Computed values

| Compound | Space group | Case | measured | Functional | Theoretical band gap [eV] |
|---|---|---|---|---|---|
| monoclinic hafnium(IV) oxide | P21/c, no. 14 | biaxially strained by +1.5% in the (001) plane, cell otherwise fixed | unstrained HfO2 (monoclinic, P21/c): band gap = 6.0 eV (approximate) | HSE06@PBE | 5.86 |
| gamma-CuTi | - | -0.75% strain applied along the [110] axis | - | WC | 0.00 |
| NbTi3O8 (niobium titanium oxide) | P2/m, no. 10 | - | - | DFT-PBE | 0.00 |
| cubic barium metastannate | - | starting from the R3m structure | band gap = 2.95 eV (cubic perovskite, single crystal, optical transmission) | PW91 | 0.81 |
| Sr2HfSnO6 (strontium hafnium tin oxide) | Fm-3m, no. 225 | - | - | PBE0@PBE | 6.54 |
| GeZrO4 | Pmn21, no. 31 | - | - | HSE06@PBE | 3.81 |
| AlGa3P2As2 | Pm, no. 6 | - | - | HSE06@PBE | 1.86 |
| zinc-blende aluminium nitride | - | +1.6% (001) biaxial strain | unstrained AlN (zincblende, F-43m): band gap = 5.4 eV (0 K) | DFT-HSE06 | 4.35 |
| Pb2HfTiO6 (lead hafnium titanium oxide) | Pmm2, no. 25 | - | - | PBE+U | 2.41 |
| InAl2As3 (indium aluminum arsenide) | P3m1, no. 156 | - | - | DFT-HSE06 | 1.69 |
| CaV2O6 (calcium metavanadate) | C2/m, no. 12 | +1% strain applied along the [001] axis | - | DFT-HSE06 | 4.49 |
| Se (elemental selenium) | Pm-3m, no. 221 | - | Se (hexagonal, P3121): band gap = 1.77 eV | DFT-HSE06 | 0.00 |